DFT results

Within DFT (PBE), Ag2LiScF6 (space group #225) (at 6 gigapascals) (remark: doubtful) is found to have a directionally averaged hole effective mass (harmonic mean) of 2.637 mₑ.
ordered Zr0.25Ti0.75Si (space group #36) was studied in DFT (PBEsol), where its V/N equals 15.3 Å³ per atom.
Within DFT (PBE), MoTi4V2N7 (space group #160) is found to have a computed bandgap of 0.00 eV.
BeZn5S5Te (space group #156) was studied in MACE-MPA-0 (machine-learned potential), where its formation energy equals -0.75 eV/atom.
A sheet of GeSc2Se2Te2 (-1% biaxial strain in its plane) was studied in DFT (r2SCAN) (remark: doubtful), where its electron work function equals 5.19 eV.
Zr3NbN4 (space group #221) was studied in SevenNet-0 (machine-learned potential), where its V/N equals 12.1 Å³ per atom.
NbRu3O8 (space group #65) (at 2 gigapascals) was studied in GFN1-xTB (tight binding), where its V/N equals 10.6 Å³ per atom.
Measurements on SnSSe (alloy, P-3m1) find a band gap of 1.59 eV (nanostructure, diffuse reflectance). Within GW (G0W0 from LDA), Janus SnSSe (-0.75% equibiaxial strain in (0001)) is found to have a computed bandgap of 1.10 eV.
Within DFT (PBE), ScLuAlInO6 (space group #146) is found to have a ρ of 5.909 g/cm^3, an average nearest-neighbor distance of 2.018 Å, a lattice parameter a of 5.380 Å, a c of 15.39 Å and an average nearest-neighbor distance at the 6-coordinate Lu site of 2.206 Å.
Within DFT (r2SCAN), PtBiSb (space group #146) ((0001) plane strained biaxially by -1.5%, remaining dimensions unchanged) is found to have an average nearest-neighbor distance of 2.694 Å, a minimum first-shell distance around Sb of 2.645 Å and a longest Sb–X distance (X = first-shell neighbor) of 2.901 Å.
Within EAM (force field), Ti2Al3 (space group #166) is found to have a bulk elastic modulus of 57 GPa.
Within DFT (LDA), WRuP2Cl2 (space group #187) is found to have an electronic density of states near the Fermi level (within about 0.2 eV) of 0.465 states/eV per atom.